Calculated properties

1. Mo3WS8 (Imm2), -0.75% uniaxial strain along [001]: PBE+D3(BJ) cell volume per atom 17.2 Å³ per atom
2. cesium hexaiodostannate (Fm$\bar{3}$m), -2% uniaxial strain along [111]: PBE cell volume per atom 48.1 Å³ per atom; vs observed: unstrained Cs2SnI6 (Fm-3m): volume 43.67 Å³/atom (293 K, diffraction)
3. MoTaV$_{2}$P$_{4}$ (P$\bar{6}$m2), -1% biaxial strain in the (0001) plane: PBE cell volume per atom 14.2 Å³ per atom
4. HfTiSr$_{2}$O$_{6}$ (P4/mmm), at 1.5 GPa: PBE cell volume per atom 13.1 Å³ per atom
5. cadmium sulphide (P6$_{3}$/mmc): PBEsol cell volume per atom 20.1 Å³ per atom; vs observed: CdS (F-43m): volume 24.81 Å³/atom (diffraction)
6. Al$_{2}$Cu$_{4}$Ni (R3m), +2.25% biaxial strain in the (0001) plane: PET-OMat-S (machine-learned potential) cell volume per atom 13.0 Å³ per atom
7. BiRuO3 (R3c): PBEsol cell volume per atom 11.8 Å³ per atom
8. NbIrCo2 (P4/mmm): PBEsol cell volume per atom 12.7 Å³ per atom
9. GaAl$_{2}$As$_{3}$ (I$\bar{4}$m2), +3% biaxial strain in the (110) plane: PBE cell volume per atom 24.4 Å³ per atom
10. Zr$_{3}$HfO$_{8}$ (Cmmm): SevenNet-0 (machine-learned potential) cell volume per atom 11.3 Å³ per atom
11. WZrTe$_{8}$ (P422): PBE cell volume per atom 30.7 Å³ per atom
12. scandium aluminate (Cm), +2% biaxial strain in the (100) plane: PBE cell volume per atom 11.7 Å³ per atom; vs observed: unstrained ScAlO3 (Pnma): volume 9.30 Å³/atom (293 K, diffraction)
13. MoTiSe3Te (P21/m): rev-vdW-DF2 cell volume per atom 22.1 Å³ per atom
14. TiW2NbSi4 (Pmm2), +2% uniaxial strain along [010]: rev-vdW-DF2 cell volume per atom 15.2 Å³ per atom
15. Co3PdSi4 (R3): PBE cell volume per atom 11.7 Å³ per atom
16. Cr$_{2}$PBr$_{2}$I (Pmm2): rev-vdW-DF2 cell volume per atom 24.4 Å³ per atom
17. ScMgS$_{2}$I (I$\bar{4}$m2): BLYP cell volume per atom 28.4 Å³ per atom
18. InVO4 (Cmmm): PBE cell volume per atom 11.6 Å³ per atom; vs observed: InVO4 (Cmcm): volume 13.53 Å³/atom (diffraction)
19. GaIn$_{3}$P$_{4}$ (Amm2), -0.75% biaxial strain in the (001) plane: PET-MAD-S 1.6 (machine-learned potential) cell volume per atom 24.1 Å³ per atom
20. PbSiCSn (P3m1): LDA cell volume per atom 19.8 Å³ per atom
21. Ni$_{4}$FeLa (P$\bar{6}$m2), -1.2% biaxial strain in the (11-20) plane: CHGNet 0.3.0 (machine-learned potential) cell volume per atom 14.4 Å³ per atom
22. ZnCdS$_{2}$ (P3m1), +1% biaxial strain in the (0001) plane: Stillinger-Weber (force field) cell volume per atom 22.4 Å³ per atom
23. CuAl2O4 (Fd-3m): PBEsol cell volume per atom 9.4 Å³ per atom; vs observed: volume 9.40 Å³/atom (diffraction)
24. disilicon carbide (P3m1): PBEsol cell volume per atom 12.6 Å³ per atom
25. SnAl$_{5}$Gd$_{3}$O$_{14}$ (P321): PBE+U cell volume per atom 12.3 Å³ per atom
26. CoPtNi2Si4 (P21/m), +0.8% biaxial strain in the (001) plane: PBE cell volume per atom 13.0 Å³ per atom
27. Cu$_{3}$TeS$_{3}$Cl (R3m), -0.8% biaxial strain in the (10-10) plane: CHGNet 0.3.0 (machine-learned potential) cell volume per atom 20.4 Å³ per atom; vs observed: unstrained Cu3TeS3Cl (R3m): volume 20.25 Å³/atom (diffraction)
28. SnSi$_{3}$C$_{2}$Ge$_{2}$ (Cm): MACE-MPA-0 (machine-learned potential) cell volume per atom 16.2 Å³ per atom
29. stannite Cu2CdSiTe4 (I-42m): r2SCAN cell volume per atom 28.0 Å³ per atom
30. SiTi (Fm$\bar{3}$m), -1.5% biaxial strain in the (001) plane: LDA cell volume per atom 15.1 Å³ per atom
31. aluminum phosphide (P$\bar{6}$m2): r2SCAN cell volume per atom 16.6 Å³ per atom
32. NbN (Fm-3m), at 3 GPa: PBEsol cell volume per atom 10.4 Å³ per atom; vs observed: NbN (Fm-3m) at ambient pressure: volume 10.47 Å³/atom (diffraction)